Task: estimate the r2SCAN result for CsLiCa₂Re₂O₁₀ (P4/nmm).
Answer: volume 17 A^3/atom

Q: What does r2SCAN give for LiCu₅Nb₂S₈ (I4̄m2)?
A: The volume is 21 A^3/atom.

Q: What does r2SCAN give for WNiB (Cmcm) (non-spin-polarized)?
A: The volume is 10 A^3/atom.

Task: estimate the r2SCAN+rVV10 result for Sr₂CaSn₂O₇ (Cmc2₁).
Answer: volume 14 A^3/atom

Task: estimate the r2SCAN+rVV10 result for Co₄Zn₃Ga₇ (P6₃/mmc).
Answer: volume 13 A^3/atom

Task: estimate the r2SCAN result for TiTa₂CN₂ (P6₃mc).
Answer: volume 10 A^3/atom

Task: estimate the r2SCAN+rVV10 result for Ag2GeTe3 (Cc).
Answer: volume 29 A^3/atom

Q: What does r2SCAN give for CuPt₃O₄ (Cmmm)?
A: The volume is 12 A^3/atom.

Task: estimate the PBEsol result for NaLaNi4In4 (P2/m).
Answer: volume 20 A^3/atom

Task: estimate the r2SCAN result for RbSc3O5 (R32).
Answer: volume 14 A^3/atom

Q: What does r2SCAN give for Mg₄CdO₅ (C2/m)?
A: The volume is 10 A^3/atom.

Task: estimate the r2SCAN+U result for Li₄MoO₅ (I4).
Answer: volume 9 A^3/atom
As measured, Li4MoO5 (P-1) has a volume of 8.91 Å³/atom (diffraction).